Computed values

Calculations on SrGaH₅ (strontium gallium hydride) (Pnma, orthorhombic) with HSE06 yield a theoretical direct gap E_g^dir of 4.74 eV and a theoretical electronic band gap E_g with SOC included of 4.60 eV.
Calculations on TlBiP₂Se₆ (P2₁/c, monoclinic) with HSE06 yield a theoretical direct gap E_g^dir of 1.87 eV. In the lab, it shows a band gap of 1.23 eV (powder, 295 K, diffuse reflectance).
Calculations on Rb5O2F (Cmcm) with r²SCAN yield a theoretical direct gap E_g^dir of 0.63 eV.
With PBE0, we obtain for Al₂HfO₅ (aluminum hafnium oxide) (Cmcm, orthorhombic) a theoretical direct gap E_g^dir of 7.57 eV, a mass per unit volume of 5.87 g cm⁻³ and an energy above the lowest-energy combination of other phases of 87 meV/atom.
With r2SCAN+D4, we obtain for Ta₂SbS₁₀ (P2₁2₁2, orthorhombic) a theoretical direct gap E_g^dir of 0.91 eV.
Calculations on calcium dihydroxide (P-3m1, trigonal) with HSE06 yield a theoretical direct gap E_g^dir of 6.04 eV.
With HSEsol, we obtain for Bi₂TiO₅ (bismuth titanium oxide) (Cmc2₁, orthorhombic) a theoretical direct gap E_g^dir of 3.87 eV, a mass per unit volume of 7.50 g cm⁻³ and an energy above the lowest-energy combination of other phases of 20 meV/atom.
With HSE06, we obtain for calcium silicosulfate (Pnma, orthorhombic) a theoretical direct gap E_g^dir of 6.22 eV.
Calculations on Ruddlesden–Popper GTOS with HSE06 yield a theoretical direct gap E_g^dir of 1.98 eV and a theoretical electronic band gap E_g with SOC included of 1.91 eV. Experiment gives it an optical gap of 2.1 eV.
With HSE06, we obtain for lanthanum orthotantalate (Cmc2₁, orthorhombic) a theoretical direct gap E_g^dir of 5.02 eV.
Calculations on Tl₂PdF₅ (thallium palladium fluoride) (P4/mmm, tetragonal) with r²SCAN yield a theoretical direct gap E_g^dir of 1.15 eV.
With HSE06, we obtain for Ba2Zn3F10 (C2/m) a theoretical direct gap E_g^dir of 7.14 eV.
Calculations on Mg₂Cd₂TeS₃ (C2, monoclinic) with HSEsol yield a theoretical direct gap E_g^dir of 2.61 eV, a theoretical electronic band gap E_g with SOC included of 2.49 eV, a mass per unit volume of 4.03 g cm⁻³ and an energy above the lowest-energy combination of other phases of 99 meV/atom.
With HSE06, we obtain for TlTa3O9 (P21/m) a theoretical direct gap E_g^dir of 3.10 eV and a theoretical electronic band gap E_g with SOC included of 3.11 eV.
With HSE06, we obtain for AgCNTe (R3m) a theoretical direct gap E_g^dir of 2.67 eV, a theoretical electronic band gap E_g with SOC included of 2.47 eV, a mass per unit volume of 3.60 g cm⁻³ and an energy above the lowest-energy combination of other phases of 419 meV/atom.
With HSE06, we obtain for MgZn₄Te₅ (magnesium zinc telluride) (P3m1, trigonal) a theoretical direct gap E_g^dir of 2.23 eV and a theoretical electronic band gap E_g with SOC included of 1.92 eV.
With HSE06, we obtain for La2MnTiO6 (P21/c) a theoretical direct gap E_g^dir of 3.09 eV.
With HSE06, we obtain for SrMg₂Sb₂ (strontium magnesium antimonide) (P-3m1, trigonal) a theoretical direct gap E_g^dir of 2.18 eV.
Calculations on MgHf₂O₅ (magnesium hafnium oxide) (Cmcm, orthorhombic) with HSE06 yield a theoretical direct gap E_g^dir of 6.45 eV.
With HSE06, we obtain for MgBeSi₂P₄ (I-4, tetragonal) a theoretical direct gap E_g^dir of 1.97 eV.
Calculations on SrGa4O7 (C2/c) with HSE06 yield a theoretical direct gap E_g^dir of 4.35 eV, a theoretical electronic band gap E_g with SOC included of 4.35 eV, a mass per unit volume of 4.63 g cm⁻³ and an energy above the lowest-energy combination of other phases of -17 meV/atom.
Calculations on CuSbS₃ (R-3, rhombohedral) with HSE06 yield a theoretical direct gap E_g^dir of 0.93 eV and a theoretical electronic band gap E_g with SOC included of 0.86 eV.
With HSE06, we obtain for Ag₃SbO₄ (P4₁22, tetragonal) a theoretical direct gap E_g^dir of 1.45 eV.
Calculations on K₂VF₅ (potassium vanadium fluoride) (P4/mmm, tetragonal) with r²SCAN yield a theoretical direct gap E_g^dir of 1.20 eV.